| Crystal | Symmetry | Case | Theory | Remark | Result | measured |
|---|---|---|---|---|---|---|
| monoclinic ordered Ge0.25Si0.75O2 | C2 | V_Si^{0} (site 2 of 2), periodic cell with 24 atoms | GGA-PBEsol | - | average nearest-neighbor outward relaxation at the defect site -0.219 angstrom; maximum host-atom displacement 0.521 angstrom | - |
| rhombohedral ordered In0.5Ga0.5P0.5Sb0.5 | R3m | (11-20) surface, slab thickness = 6.3 Å | GGA-PBEsol | - | CBM depth below vacuum 4.8 eV | - |
| tetragonal LiRhO2 | I41/amd | Co_Li, on 1 of 8 sublattice sites | GGA-PBE | - | lattice parameter along the a axis 6.090 angstrom; c-axis length 8.546 angstrom; average distance from the dopant site to its 6 nearest neighbors 2.166 angstrom; change in average atomic volume 0.806 % | - |
| monoclinic CuInSeS | Cc | (010) surface, slab thickness = 11.9 Å | GGA-PBE | doubtful: it includes the strain energy of another functional's geometry | surface energy σ 0.4 J/m² | - |
| rhombohedral ZrNb3C4 | R-3m | P_C (next to 6 Nb), on 1 of 16 sublattice sites | GGA-PBEsol | - | lattice parameter along the a axis 3.211 angstrom; c-axis length 31.45 angstrom; average distance from the dopant site to its 6 nearest neighbors 2.415 angstrom; change in average atomic volume 2.755 % | - |
| cubic FeAl | Pm-3m | (110) surface, slab thickness = 4.1 Å | GGA-PBEsol | - | workfunction 4.3 eV | - |
| K2NO8I | I-4m2 | - | GGA-PBE | - | atomic volume 18 Å3/atom | - |
| triclinic Y4Ta2Nb2O15N | P1 | - | GGA-PBEsol | - | lattice parameter along the a axis 6.624 angstrom; lattice parameter b 6.699 angstrom; c-axis length 7.020 angstrom | - |
| In2AlAs2Sb | Imm2 | (100) surface, 4.4 Å film | PBE+D3 | doubtful: it includes the strain energy of another functional's geometry | surface energy σ 0.5 J/m² | - |
| trigonal LaScTe3 | P3m1 | two-dimensional crystal, 2-layer stack | PBE+D3(BJ) | doubtful | CBM depth below vacuum 4.2 eV | - |
| Heusler LiPd2Ge | Fm-3m | V_Ge^{0}, vs. pure elements, 32 atoms/cell | GGA-PBEsol | doubtful | defect formation enthalpy ΔH_f 2.3 eV | - |
| BaTiO3 | P4mm | under -2.4% of biaxial strain in the (001) plane | GGA-PBE | - | lattice parameter along the a axis 3.900 angstrom | unstrained BaTiO3 (tetragonal perovskite, P4mm): a = 3.99, c = 4.03 Å (298 K, diffraction) |
| AgHF2 | R-3m | - | GGA-PBE | - | computed direct band gap 1.700 eV | - |
| MnPtAs | F-43m | (110) surface, 6.3 Å film | GGA-PBEsol | - | magnetic moment per atom 1.3 Bohr magnetons per atom | - |
| orthorhombic Ge2N2O | Cmc21 | (010) surface, slab thickness = 11.6 Å | GGA-PBEsol | - | VBM depth below vacuum 6.7 eV | - |
| hexagonal HfS2 | P63mc | - | PBE+D3(BJ) | - | computed band gap 0.9 eV | HfS2 (1T, CdI2-type, P-3m1): band gap = 1.99 eV (300 K, optical absorption) |
| tetragonal AuNiSn | I4/mmm | (001) surface, slab thickness = 18.8 Å | PET-OMat-S (machine-learned potential) | - | surface energy σ 0.6 J/m² | - |
| triclinic SiO2 | P-1 | O_i^{0}, supercell of 36 atoms, under oxygen-rich conditions | GGA-PBEsol | - | defect formation enthalpy ΔH_f 2.0 eV | - |
| cubic MnS2 | Pa-3 | (001) surface, slab thickness = 5.5 Å | LDA | - | magnetic moment per atom 1.0 Bohr magnetons per atom | - |
| MoCrSi2 | P21 | (001) surface, 9.4 Å film | r²SCAN+rVV10 | doubtful: it includes the strain energy of another functional's geometry | surface energy σ 2.6 J/m² | - |
| Rh2O3 | R-3c | (0001) surface, 9.3 Å film | LDA | - | surface energy σ 1.9 J/m² | - |
| Nb2CP | P63/mmc | O substituting for C, 1 in 8 | r²SCAN | - | substitution energy E_sub -1.1 eV | - |
| trigonal Mg6S4TeSe | P3 | - | GGA-PBE | - | average electron effective mass 0.25 m_e | - |
| rhombohedral KYF2I2 | R3m | - | LDA | - | atomic volume 25 Å3/atom | - |